O₅Ti₂Zn₂ [P2₁/m, No. 11]; r2SCAN+U; formation energy -2.43 eV per atom
TaV3Al12 [P42/mnm]; GGA-PBEsol; formation energy -0.29 eV per atom
Al₂B [P2/m, No. 10]; r²SCAN; formation energy 0.01 eV per atom
majindeite (Mg₂Mo₃O₈); HSE06; formation energy -2.26 eV per atom
CuGa2Si2N5 [C2]; r²SCAN; formation energy -0.76 eV per atom
cubic antiperovskite BiCa₃N; r2SCAN+rVV10; formation energy -1.25 eV per atom
B₆C₈Mg₃ [P2₁/c, No. 14]; r²SCAN; formation energy -0.17 eV per atom
La₂Sb₄Sr₃ [Pc, No. 7]; r²SCAN; formation energy -1.37 eV per atom
O₃Y₂ [P6₃cm, No. 185]; r²SCAN; formation energy -3.77 eV per atom [experiment: O3Y2 (cubic, Ia-3): formation enthalpy -1905 kJ/mol (298 K)]
ordered GeSe₀.₈S₀.₂ [Cc, No. 9]; r2SCAN+rVV10; formation energy -0.25 eV per atom
Li3Co2CrO6 [P-3m1]; r2SCAN+U; formation energy -1.93 eV per atom
GaInNi₂O₅ [Cmcm, No. 63]; r2SCAN+U; formation energy -1.64 eV per atom
P₃SiY₅ [R3m, No. 160]; HSE06; formation energy -1.35 eV per atom
BaBi₂OSe₄Sr [P2₁/m, No. 11]; r²SCAN; formation energy -1.49 eV per atom
Cu2Ni3S4 [P21/c]; r2SCAN+rVV10; formation energy -0.35 eV per atom
Ru7C [R-3m]; r²SCAN; formation energy 0.09 eV per atom
As₄Cu₃W [P6₃/mmc, No. 194]; r2SCAN+rVV10; formation energy 0.15 eV per atom
Ba8Sc2Cr4Hf5Ge2V2O20 [P4/mmm]; r²SCAN; formation energy -2.86 eV per atom
Au₂RuTe₃ [Pm, No. 6]; r2SCAN+rVV10; formation energy -0.18 eV per atom
LaMoN3 [Pna21]; r2SCANh; formation energy -1.08 eV per atom
Ba₃Bi₄Sn₃ [P2₁/m, No. 11]; r²SCAN; formation energy -0.64 eV per atom
Fe₂MnS₄ [I-4, No. 82]; r²SCAN; formation energy -0.67 eV per atom
As₂O₃ [R3m, No. 160]; r2SCAN+U; formation energy -1.29 eV per atom [experiment: As2O3 (P21/c): formation enthalpy -654.7 kJ/mol (298.15 K, critical compilation of thermochemical measurements)]
AlDy₂O₅Rb [P2₁/c, No. 14]; r²SCAN; formation energy -3.33 eV per atom
Pt₂Se₄Te [P-1, No. 2], spin polarization neglected; r2SCAN+rVV10; formation energy -0.35 eV per atom
Y2Sn2Te [Amm2]; r²SCAN; formation energy -0.78 eV per atom
GeIrLi₂O₆ [P222₁, No. 17]; r²SCAN; formation energy -1.53 eV per atom
RuScSn₂ [Immm, No. 71]; r²SCAN; formation energy -0.45 eV per atom
Au2SbO3 [Pnn2]; r2SCAN+rVV10; formation energy -0.59 eV per atom
KS₂Y [I4₁/amd, No. 141]; r²SCAN; formation energy -2.03 eV per atom
AsCdRb [Pnma, No. 62]; r2SCAN+rVV10; formation energy -0.50 eV per atom
AgF₆Mg₂ [P4₂/mnm, No. 136]; r²SCAN; formation energy -2.95 eV per atom